Calculated properties

PBEsol run on Ti4FeCo3 in Im-3m finished: net magnetic moment μ = 0.27 μ_B/atom
PBEsol run on rhombohedral InVC2 in R3m, rhombohedral finished: incompressibility = 148 GPa
LDA run on orthorhombic BP in Fmm2, orthorhombic, 2D sheet, 2-layer finished: E_vac − E_CBM = 4.64 eV
HSEsol run on rhombohedral BiSbTe3 in R3m, rhombohedral, neutral tellurium vacancy defect (Vac(Te)) (next to 3 Sb), periodic cell with 35 atoms finished: theoretical width of the largest electronic gap close to EF = 0.476 eV, theoretical occupied-unoccupied gap = 0.476 eV
r2SCAN run on CsCl-type RuAl (110) surface, 4.2 Å thin film finished: vacuum work function = 4.73 eV
r2SCAN run on orthorhombic Ag3Pb3AuSb in Pmm2, orthorhombic finished: average DOS within approximately ±0.4 eV of the Fermi level = 0.315 states/eV per atom
PBEsol run on trigonal Pt2Si in P31m, trigonal, neutral silicon vacancy defect (Vac(Si)) (site 2 of 2), periodic cell with 27 atoms finished: average DOS within approximately ±0.4 eV of the Fermi level = 0.412 states/eV per atom
PBEsol run on monoclinic Ge2SiN4 in Cc, monoclinic, neutral germanium vacancy defect (Vac(Ge)) (site 2 of 2), periodic cell with 28 atoms finished: net spin magnetisation per cell = 4 μB, maximum local spin moment = 0.471 μB
HSE06@PBE run on trigonal MoSSe in P-3m1, trigonal, 2D sheet, 2-layer finished: theoretical band gap Eg = 1.44 eV [measured: MoSSe (Janus 1H monolayer, P3m1): optical gap = 1.75 eV (monolayer, 77 K, photoluminescence)]
PBEsol run on orthorhombic FeSb2 (001) surface in Pnnm, orthorhombic, 6.2 Å thin film (remark: doubtful) finished: average nearest-neighbour interatomic distance = 2.439 Å, slab thickness d between the centres of the outermost atoms = 4.522 Å, minimum distance between any two atoms = 2.418 Å
PBEsol run on trigonal GaAlNAs (11-20) surface in P3m1, trigonal, 7.1 Å thin film finished: surface energy γ = 0.17 J/m2
PBEsol run on orthorhombic Zr4CN in Cmmm, orthorhombic finished: lattice constant a = 7.632 Å, unit-cell parameter b = 7.656 Å, unit-cell parameter c = 3.320 Å, volumetric mass density = 6.691 g cm⁻³, average nearest-neighbour interatomic distance = 2.264 Å, minimum distance between any two atoms = 2.260 Å
LDA run on trigonal ordered HgSe0.5Te0.5 in P3m1, trigonal finished: lattice constant a = 4.418 Å, unit-cell parameter c = 7.236 Å, volumetric mass density = 8.251 g cm⁻³, average nearest-neighbour interatomic distance = 2.670 Å, minimum distance between any two atoms = 2.630 Å
PBEsol run on tetragonal SnS2 in I-42d, tetragonal finished: theoretical band gap Eg = 1.76 eV [measured: SnS2 (P-3m1): band gap = 2.22 eV (single crystal, n-type, grown by chlorine vapor transport)]
PET-OMat-S+D3(BJ) (machine-learned potential) run on orthorhombic GeAsSe in Pnna, orthorhombic finished: cell volume per atom = 25.3 Å³/atom [measured: volume = 24.94 Å³/atom (diffraction)]
r2SCAN run on trigonal ordered Mg0.5Cd0.5Se in P3m1, trigonal finished: theoretical width of the largest electronic gap close to EF = 1.912 eV, theoretical occupied-unoccupied gap = 1.912 eV
LDA run on tetragonal ordered In0.6Ga0.4As (100) surface in I-4m2, tetragonal, 4.3 Å thin film finished: E_vac − E_CBM = 4.12 eV
r2SCAN run on HfAl, (11-20) film, about 8 Å thick, with Mn for the outermost Al (remark: doubtful) finished: average DOS within approximately ±0.2 eV of the Fermi level = 0.688 states/eV per atom
PBEsol run on orthorhombic TiWSi4 (110) surface in F222, orthorhombic, 6.1 Å thin film finished: average DOS within approximately ±0.2 eV of the Fermi level = 0.627 states/eV per atom
r2SCAN run on HfTiC2 in P4/mmm, neutral Ti vacancy, 32-atom cell, from the pure elements finished: E_f = 8.76 eV
PBEsol run on LiAg in P4/mmm finished: cell volume per atom = 15.2 Å³/atom [measured: LiAg (Pm-3m): volume = 15.90 Å³/atom (diffraction)]
r2SCAN run on Ba2PCl in R-3m, O substituting for Cl, 25% O finished: net spin magnetisation per cell = 1 μB, maximum local spin moment = 0.243 μB
PBEsol run on orthorhombic ordered Hf0.5Ti0.5Si2 in F222, orthorhombic, neutral titanium vacancy defect (Vac(Ti)), periodic cell with 36 atoms finished: average displacement of first-nearest-neighbor atoms away from the defect site = -0.009 Å, largest host-atom relaxation distance = 0.092 Å
PBE run on tetragonal ordered InTe0.5Se0.5 in P4/mmm, tetragonal finished: cell volume per atom = 28.6 Å³/atom
LDA run on rhombohedral TiCrC2 in R-3m, rhombohedral finished: average DOS within approximately ±0.4 eV of the Fermi level = 0.607 states/eV per atom
PBEsol run on monoclinic Fe4Co (001) surface in C2/m, monoclinic, 10.3 Å thin film (remark: doubtful) finished: average DOS within approximately ±0.2 eV of the Fermi level = 2.095 states/eV per atom
PBE run on rhombohedral CdTiO3 (remark: doubtful: it includes the strain energy of another functional's geometry) finished: enthalpy of formation = -2.25 eV atom⁻¹ [measured: formation enthalpy = -1231 kJ/mol (298 K, Barin's thermochemical tables)]
PBE+D3(BJ) run on monoclinic Bi2InSbTe6 in Pm, monoclinic, 2D sheet, 2-layer (remark: doubtful: the gap is so narrow that the bands may be crossed or inverted) finished: theoretical band gap Eg = 0.12 eV
PBE run on hexagonal ordered NiSe0.5S0.5 (11-20) surface in P-6m2, hexagonal, 3.6 Å thin film finished: average nearest-neighbour interatomic distance = 2.254 Å, slab thickness d between the centres of the outermost atoms = 2.456 Å, minimum distance between any two atoms = 2.210 Å
r2SCAN+rVV10 run on monoclinic ordered Sn0.75Ge0.25F2 in C2, monoclinic finished: cell volume per atom = 16.6 Å³/atom
optB88-vdW run on rhombohedral InGaSc2O6 in R3, rhombohedral (remark: doubtful: it includes the strain energy of another functional's geometry) finished: enthalpy of formation = -2.86 eV atom⁻¹
PBE0 run on orthorhombic MgSe2O5 in Pbcn, orthorhombic finished: theoretical width of the largest electronic gap close to EF = 5.118 eV, theoretical occupied-unoccupied gap = 5.118 eV